DFT results

Task: estimate the GGA-PBEsol result for the (100) facet of niobium aluminum nitride Nb2AlN3 [C2/m, No. 12] (d_slab = 4.7 Å).
Answer: surface energy 3.05 J/m²

Q: What does GGA-PBE give for a neutral In-on-Sc antisite in ScInN2 [R-3m] (28-atom cell, from the pure elements)?
A: The formation energy is 4.48 eV.

Q: What does GGA-PBE give for sudburyite (PdSb) [P6_3/mmc, No. 194]?
A: The formation energy is -0.32 eV per atom.

Q: What does PBE+D3 give for pyrite-type SnO2 [Pa-3]?
A: The volume is 11.7 Å³ per atom.
Measurements on SnO2 (P42/mnm) find a volume of 11.91 Å³/atom (diffraction).

Task: estimate the PET-OMat-S (machine-learned potential) result for a neutral As vacancy (next to 4 Ga) in gallium aluminum arsenide Ga3AlAs4 [Pmm2, No. 25] (32-atom supercell, referenced to the pure elements).
Answer: formation energy 3.01 eV

Task: estimate the HSE result for the C40 WSi2 (0001) surface (d_slab = 13.3 Å).
Answer: work function 4.23 eV
Experimentally, WSi2 (I4/mmm) has a work function of 4.62 eV.

Q: What does r2SCAN+D3(BJ) give for a 2D form of AuCuO4F2 [C2, No. 5] (2-layer-thick film)?
A: The computed band gap is 1.16 eV.

Task: estimate the GGA-PBE result for Ba6SiGeO10 [I-42m, No. 121].
Answer: computed band gap 3.32 eV

Task: estimate the MACE-MPA-0 (machine-learned potential) result for the hafnium titanium carbide HfTi2C3 [P-3m1, No. 164].
Answer: lowest optical phonon at the zone centre (negative if imaginary) 153.8 cm⁻¹

Task: estimate the revPBE result for the trigonal Te (10-11) surface [P3_221, No. 154] (d_slab = 5.3 Å).
Answer: work function 4.43 eV
Measurements on Te (P3121) find a work function of 4.95 eV.

Task: estimate the PET-OMAD-S (machine-learned potential) result for K2Pb7 intermetallic [P-3m1, No. 164] (remark: doubtful: it relaxed to a cell whose proportions differ from the given one's by over 8%).
Answer: volume 34.4 Å³ per atom

Task: estimate the GGA-PBEsol result for the (100) surface of CsMnP [P4/nmm] (9.5 Å film).
Answer: work function 2.19 eV

Q: What does LAK give for AsSbSeTe2 [Imm2, No. 44] (remark: doubtful: it includes the strain energy of another functional's geometry)?
A: The formation energy is 0.27 eV per atom.

Q: What does GGA-PBEsol give for a 2D form of TaNbSe2S2I4?
A: The energy of mixing from NbSeSI2 and TaSeSI2 as such sheets is -1.257 meV/atom.

Q: What does GGA-PBE give for the (100) facet of potassium magnesium arsenide KMgAs [P4/nmm, No. 129] (d_slab = 11.4 Å)?
A: The electron affinity is 2.81 eV.

Task: estimate the rSCAN result for the Cd3ZnSe2Te2 (010) surface [Cm, No. 8] (d_slab = 6.6 Å).
Answer: electron affinity 3.92 eV

Task: estimate the r2SCAN+D3(BJ) result for a 2D form of Sb4SeTe5 [P2/m, No. 10] (2-layer-thick film) (remark: doubtful).
Answer: hole mass (harmonic mean over directions) 0.411 m_e

Task: estimate the rev-vdW-DF2 result for KSbSe2 [P2/c, No. 13].
Answer: electron effective mass 0.38 electron masses

Task: estimate the GGA-PBE result for the Hg2ZnSeTe2 (100) surface [I-4m2, No. 119] (d_slab = 9.0 Å).
Answer: electron affinity 4.43 eV

Task: estimate the GGA-PBE result for the (10-10) facet of AuCuSn2 intermetallic [P-3m1, No. 164] (d_slab = 14.7 Å) (remark: doubtful: it includes the strain energy of another functional's geometry).
Answer: surface energy 0.64 J/m²

Task: estimate the r²SCAN result for the (10-10) surface of C14 Mg2Y [P63/mmc] (15.6 Å film).
Answer: work function 3.40 eV

Q: What does r²SCAN give for L12 NbZn3 (remark: doubtful: it includes the strain energy of another functional's geometry)?
A: The formation energy is -0.20 eV per atom.

Task: estimate the GGA-PBE result for the (010) facet of zirconium titanium silicide ZrTiSi2 [Pmn2_1, No. 31] (d_slab = 13.4 Å) (remark: doubtful: it includes the strain energy of another functional's geometry).
Answer: surface energy 2.44 J/m²

Task: estimate the GGA-PBE result for CuInSSe [R3m, No. 160] (remark: doubtful).
Answer: shear modulus (Hill average) 19.07 GPa, Young's modulus (Hill average) 50.78 GPa, elastic constant C11 91.95 GPa, elastic constant C12 44.87 GPa, elastic constant C13 25.99 GPa and elastic constant C33 78.72 GPa

Task: estimate the GGA-PBE result for the (11-20) facet of magnesium zinc oxide MgZnO2 [R-3m, No. 166] (d_slab = 9.0 Å).
Answer: electron affinity 3.63 eV

Task: estimate the DFT-LDA result for the magnesium cadmium mercury sulfide Mg2CdHg2S5 [I-4m2, No. 119].
Answer: lattice constant a 4.076 Å, lattice constant c 28.24 Å, density 5.113 g/cm³, mean distance to the nearest neighbour 2.467 Å and shortest distance between two atoms 2.424 Å

Q: What does GGA-PBE give for a substitutional O impurity at the N site in calcium indium nitride Ca2InN [P2_1/m, No. 11] (1 of 8 replaced)?
A: The substitution energy is -4.28 eV.

Task: estimate the GGA-PBE result for VFe intermetallic [R-3m, No. 166].
Answer: magnetic moment 0.38 μB per atom
Experiment gives VFe (CuZn type, Pm-3m) a saturation moment per atom of 0.49 μB (0 K, ordered state).

Task: estimate the PET-OMAD-S (machine-learned potential) result for LiGaSeS [Cm, No. 8].
Answer: formation energy -0.85 eV per atom

Q: What does GGA-PBE give for the (100) surface of NbTiO4 [I-4m2] (7.9 Å film)?
A: The surface energy is 0.56 J/m².

Q: What does r2SCAN+D4 give for RbKSr6 intermetallic [P-6m2, No. 187]?
A: The density of states within about 0.4 eV of the Fermi level is 1.139 states/eV per atom.

Task: estimate the GGA-PBEsol result for Al3In2P3Sb2 [Cm, No. 8] (remark: doubtful).
Answer: electron effective mass 0.10 electron masses